Calculated properties

Compound & Symmetry & System & Method & Remark & Result & measured \\
\hline
Zr3TiVN5 & Imm2 & (010) surface, 8.9 Å film & PBEsol+DMFT & not the ground state & largest persistent d-electron local moment in the paramagnet 2.553 μB; largest instantaneous d-shell magnetic moment 2.795 μB & - \\
Fe$_{2}$CoPt$_{5}$Ni$_{4}$ & P1 & - & EAM (force field) & - & shear modulus (VRH average) 49.47 GPa; polycrystalline Young's modulus (Hill) 137.0 GPa; maximum zone-centre phonon frequency ω$_{max}$ of the modelled cell 265.7 cm⁻¹; ΔE$_{mix}$ vs. P$\bar{1}$ FePt$_{3}$Ni$_{2}$ and P$\bar{1}$ FeCo$_{3}$Ni$_{2}$ -23.87 meV/atom; ν$_{H}$ 0.385; aggregate compressional wave velocity V$_{P}$ 4.131 km s⁻¹ & - \\
Y$_{4}$ScS$_{4}$(101) surface & I4/m & 9.1-Å-thick slab & HISS & doubtful: it includes the strain energy of another functional's geometry & E$_{surf}$ 1.11 J/m^2 & - \\
LaPtGeSi(110) surface & P2$_{1}$/m & 9.0-Å-thick slab & r2SCAN+D3(BJ)-ATM+SOC & doubtful: it includes the strain energy of another functional's geometry & E$_{surf}$ 1.55 J/m^2 & - \\
RhPd$_{3}$(100) surface & I4/mmm & 5.8-Å-thick slab & PET-OMat-S (machine-learned potential) & - & E$_{surf}$ 1.68 J/m^2 & - \\
HfCuSi2 & P4/nmm & (100) surface, 5.5 Å film & DFT (LDA) & - & work function 4.59 eV & - \\
CsRbTe$_{3}$ & Cc & Se$_{\mathrm{Te}}$ center (5-fold site), 1-in-18 replacement & DFT-HSE06 & - & calculated largest energy gap near the Fermi level 1.102 eV; calculated E$_{LUMO}$ − E$_{HOMO}$ 1.102 eV & - \\
FeB & Cmcm & - & HISS & - & density of electronic states g(E) within roughly 0.4 eV on either side of the Fermi level 0.153 states/eV per atom; electron spin polarization in an energy window around E$_{F}$ -23.25 %; largest on-site spin moment 3.119 μB & FeB (Pnma): ordered moment = 1.1 μB (for Fe, 4 K, magnetisation) \\
In3Ga2AlN6 & P2 & C substituting for N (next to 2 Ga and 2 In), 1 in 12 & BEEF-vdW & doubtful: it includes the strain energy of another functional's geometry & energy of substitution 2.93 eV & - \\
HfPdSi & Pnma & - & mBEEF & - & calculated E$_{LUMO}$ − E$_{HOMO}$ 0.000 eV & - \\
TiPdNiSn & F$\bar{4}$3m & V$_{\mathrm{Pd}}^{0}$ center, supercell size: 32 atoms, reference: pure elements & DFT-HSE06 & doubtful: it includes the strain energy of another functional's geometry & formation enthalpy 1.36 eV & - \\
MnFe$_{2}$Co$_{8}$Ni & Cmm2 & - & DFT-r2SCAN & - & density of electronic states g(E) within roughly 0.4 eV on either side of the Fermi level 0.820 states/eV per atom; electron spin polarization in an energy window around E$_{F}$ -64.36 %; largest on-site spin moment 3.223 μB & - \\
InSbS2Se & P21/m & sheet, 2 layers & PBEsol+D3 & - & electron affinity (EA) 4.12 eV & - \\
SrAuSi & P$\bar{3}$m1 & Ba$_{\mathrm{Sr}}$ center, 1-in-18 replacement & DFT-PBEsol & - & density of electronic states g(E) within roughly 0.4 eV on either side of the Fermi level 0.633 states/eV per atom & - \\
Ta$_{3}$W$_{2}$C$_{5}$ & Immm & - & r2SCAN+SOC & doubtful: it includes the strain energy of another functional's geometry & E$_{f}$ -0.33 eV atom⁻¹ & - \\
Hf$_{6}$RuIn$_{2}$ & P$\bar{6}$2m & Zn$_{\mathrm{In}}$ center, 1-in-6 replacement & DFT-r2SCAN & - & lattice parameter a 8.063 angstrom; length of lattice vector c 3.347 angstrom; mean dopant–neighbour distance over the 11 closest atoms 3.032 angstrom; atomic volume change ΔΩ/Ω$_{0}$ -1.305 % & - \\
Sr$_{2}$Cu$_{4}$GeAs$_{3}$ & P$\bar{4}$m2 & - & r2SCAN+SOC & - & density of electronic states g(E) within roughly 0.4 eV on either side of the Fermi level 0.304 states/eV per atom & - \\
Ca$_{2}$Ni(010) surface & Pnma & 9.9-Å-thick slab & DFT-HSE06 & doubtful: it includes the strain energy of another functional's geometry & E$_{surf}$ 0.70 J/m^2 & - \\
AuSnSb & F$\bar{4}$3m & Bi$_{\mathrm{Sb}}$ center, 1-in-8 replacement & AM05 & doubtful: it includes the strain energy of another functional's geometry & energy of substitution -0.02 eV & - \\
MgHf$_{2}$Pd$_{9}$ & P4/mmm & V$_{\mathrm{Pd}}^{0}$ center (site 3 of 4), supercell size: 24 atoms, reference: pure elements & MACE-MPA-0 (machine-learned potential) & - & formation enthalpy 2.19 eV & - \\
BaBi$_{2}$O$_{6}$(10$\bar{1}$1) surface & P$\bar{3}$1m & 3.7-Å-thick slab & DFT-r2SCAN & - & calculated energy gap 1.62 eV & bulk BaBi2O6 (PbSb2O6 type, P-31m): band gap = 1.93 eV \\
Zr$_{5}$P$_{2}$Se$_{4}$ & C2/m & Pb$_{\mathrm{Zr}}$ center (site 1 of 3), 1-in-15 replacement & r2SCAN+D3(BJ) & - & density of electronic states g(E) within roughly 0.4 eV on either side of the Fermi level 0.418 states/eV per atom & - \\
HfInSe2 & R3m & - & r2SCAN-L & doubtful: it includes the strain energy of another functional's geometry & E$_{f}$ -1.01 eV atom⁻¹ & - \\
BaMgCu2 & R-3m & - & DFT-PBEsol & - & bulk modulus K 40 GPa & - \\